{"formula": "Y8P3Te4Se", "sg": "R-3m", "case": "Lu_Y center (next to 3 P and 3 Te), 1 in every 16 substituted", "xc": "HISS", "DOS within ~0.4 eV of EF [states/eV per atom]": 0.302}
{"formula": "Hf3TiTe8", "sg": "R-3m", "xc": "rev-vdW-DF2", "DOS within ~0.4 eV of EF [states/eV per atom]": 0.324, "polycrystalline shear modulus in the Voigt-Reuss-Hill approximation [GPa]": 14.59, "Young's modulus (Voigt–Reuss–Hill average) [GPa]": 37.48, "second-order elastic constant C11 [GPa]": 77.93, "second-order elastic constant C12 [GPa]": 18.83, "second-order elastic constant C13 [GPa]": 12.11}
{"formula": "SrCa3Ag4", "sg": "P4/mmm", "xc": "HSE", "DOS within ~0.4 eV of EF [states/eV per atom]": 0.517}
{"formula": "Sc4Ir2In", "sg": "R-3m", "case": "neutral Sc vacancy (10-fold site), 49-atom cell", "xc": "LDA", "DOS within ~0.4 eV of EF [states/eV per atom]": 0.681}
{"formula": "In7As5Sb2", "sg": "C2/m", "xc": "HSE", "DOS within ~0.4 eV of EF [states/eV per atom]": 0.449}
{"formula": "BaTeSe2", "sg": "P4mm", "xc": "HSE", "DOS within ~0.4 eV of EF [states/eV per atom]": 0.130}
{"formula": "RhPtNi2Ge2", "sg": "P4mm", "case": "Al_Ge center (next to 4 Ni, 4 Pt and 1 Rh), x_Al = 25%", "xc": "GGA-PBEsol", "DOS within ~0.4 eV of EF [states/eV per atom]": 0.597}
{"formula": "LaAuGa2", "sg": "R-3m", "case": "neutral V_La center, cell size N_atoms = 32", "xc": "HSE", "DOS within ~0.4 eV of EF [states/eV per atom]": 0.396}
{"formula": "h-W2N3", "case": "F_N center (6-fold site), x_F = 16.7%", "xc": "LDA (VWN)", "DOS within ~0.4 eV of EF [states/eV per atom]": 0.493}
{"formula": "Ba2LaFe3O9", "sg": "P-3m1", "case": "neutral La_Ba center, cell size N_atoms = 45", "xc": "GGA-PBEsol", "DOS within ~0.4 eV of EF [states/eV per atom]": 0.356, "spin polarization around the Fermi energy [%]": -49.21, "net spin magnetization integrated over the cell [μ_B]": 29.47, "highest spin magnetic moment among all atomic sites [μ_B]": 2.707}
{"formula": "La2ScAg", "sg": "P4mm", "case": "neutral Sc_Ag center, cell size N_atoms = 32", "xc": "r2SCAN+SOC", "DOS within ~0.4 eV of EF [states/eV per atom]": 1.368}
{"formula": "A15 Cr3Rh", "case": "Y_Rh center, x_Y = 12.5%", "xc": "HSE12", "DOS within ~0.4 eV of EF [states/eV per atom]": 0.583}
{"formula": "EuAg4In8", "sg": "C2/m", "case": "Au_Ag center, 1 in every 8 substituted", "xc": "r²SCAN", "DOS within ~0.4 eV of EF [states/eV per atom]": 0.436, "spin polarization around the Fermi energy [%]": 25.55, "net spin magnetization integrated over the cell [μ_B]": 14.08, "highest spin magnetic moment among all atomic sites [μ_B]": 6.976}
{"formula": "UFe4Al8", "sg": "C2/m", "experimental value": "UFe4Al8 (I4/mmm): ordered moment = 1.08 μB (for Fe, the antiferromagnetic component of a canted Fe moment, at 4.2 K, by neutron diffraction, on a single crystal)", "xc": "GGA-PBEsol", "DOS within ~0.4 eV of EF [states/eV per atom]": 0.961, "spin polarization around the Fermi energy [%]": 22.11, "highest spin magnetic moment among all atomic sites [μ_B]": 1.307}
{"formula": "TiMo3S6Se2", "sg": "Pmm2", "case": "neutral S-on-Se antisite, 24-atom cell", "xc": "HSE06+D3(BJ)", "DOS within ~0.4 eV of EF [states/eV per atom]": 0.206}
{"formula": "Sr2PdCuAs2", "sg": "P-6m2", "case": "neutral Pd_Cu center, cell size N_atoms = 24", "xc": "r²SCAN", "remark": "doubtful", "DOS within ~0.4 eV of EF [states/eV per atom]": 0.376}